Computed values

| Formula | Symmetry | System | Theory | Remark | Average volume per atom [Å3/atom] | expt. |
|---|---|---|---|---|---|---|
| C2H5NO2 | P1 | at 4 GPa | PBEsol+D3(BJ)-ATM+SOC | - | 6.6 | C2H5NO2 (P1) at ambient pressure: volume = 7.79 Å³/atom (290 K, diffraction) |
| Si7C6Ge | R3m | at 1 GPa | r²SCAN+rVV10 | doubtful: the cell's symmetry or starting geometry may have kept it from a lower structure | 11.6 | - |
| Au2CdSnS4 | I-42m | - | DFT-LDA | - | 23.0 | - |
| potassium biselenite (KHSeO3) | P-1 | - | r²SCAN | - | 14.1 | - |
| Co8Pt | I4/mmm | - | r²SCAN | - | 11.4 | - |
| BaMgSeSO8 | R3 | at 5 GPa | GGA-PBEsol | - | 12.1 | - |
| Hg3STe2 | Imm2 | - | Stillinger-Weber (force field) | - | 30.5 | - |
| Ge2C3 | Imma | - | r²SCAN+D3(BJ) | - | 12.3 | - |